NbTiSr$_2$O$_6$ [I4/m]; optPBE-vdW; volume 12.8 Å³/atom
B19 PdTi; SCAN; volume 15.2 Å³/atom; vs measured: PdTi (Pm-3m): volume = 16.08 Å³/atom (diffraction)
zinc-blende Sn$_{0.5}$Ge$_{0.5}$; GFN1-xTB (tight binding); volume 28.3 Å³/atom
NaLa2TaO6 [P21/c], +1.6% biaxial strain in the (100) plane; DFT-r2SCAN; volume 14.2 Å³/atom
Ni$_3$Hf$_3$Ge$_2$Si [P$\bar{6}$2m], +3.6% isotropic strain within the (10$\bar{1}$0) plane; DFT-r2SCAN; volume 15.4 Å³/atom
Sn$_3$Pb$_3$Se$_4$Te$_2$ [C2/m]; DFT-r2SCAN; volume 30.2 Å³/atom
6R-tantalum diselenide [R3m], -1% isotropic strain within the (0001) plane; r2SCAN+D3(BJ); volume 21.5 Å³/atom; vs measured: unstrained TaSe2 (P63/mmc): volume = 21.75 Å³/atom (diffraction)
Na3Ba3Sb2Bi [P-62m]; PET-OMat-S (machine-learned potential); volume 36.7 Å³/atom
orthorhombic cesium lead bromide [Pnma]; DFT-PBEsol; volume 36.7 Å³/atom; vs measured: volume = 39.66 Å³/atom (293 K, diffraction)
K$_4$Na$_2$SbBi [P$\bar{6}$m2]; DFT-PBEsol; volume 37.5 Å³/atom
Al$_2$Ga$_4$InSb$_7$ [R3m], -1.5% isotropic strain within the (0001) plane; PET-OMAD-S (machine-learned potential); volume 28.9 Å³/atom
Sc$_2$LaSi$_4$ [Immm], -1.5% isotropic strain within the (001) plane; SG4; volume 18.6 Å³/atom